Calculated properties

* AlSb (I-4m2, #119): PET-OMAD-S (machine-learned potential) average volume per atom 22.6 A^3/atom [experiment: AlSb (F-43m): volume 28.86 Å³/atom (diffraction)]
* In4GaAs5 (Imm2): DFT-LDA formation enthalpy -0.22 eV atom⁻¹
* TeCrO6 (Pm, #6): PBE+D3(BJ) unit-cell parameter a 3.868 Å, cell length b 6.133 Å, lattice parameter c 5.236 Å, crystallographic density Dx 3.951 g/cm3, mean nearest-neighbour distance 1.725 Å, β (conventional cell) 111.2 degrees
* VTaC2(110) slab (P4/mmm, #123), 8.6 Å slab: r2SCAN+SOC surface energy 1.48 J m⁻²
* H2CrO2 (Cmc2_1, #36), sheet, 2L: r2SCAN+rVV10 (remark: not the ground state) electron band mass 0.62 m0
* Hf2S(10-10) slab (P6_3/mmc, #194), 8.8 Å slab: vdW-DF-cx calculated band gap Eg 0.00 eV
* WMo3S8 (Pmm2, #25): PBE+D3(BJ) unit-cell parameter a 3.150 Å, cell length b 12.09 Å, lattice parameter c 5.457 Å
* gamma-Y2Si2O7(010) slab, 5.4 Å slab: GGA-PBEsol ionization potential (IP) 6.29 eV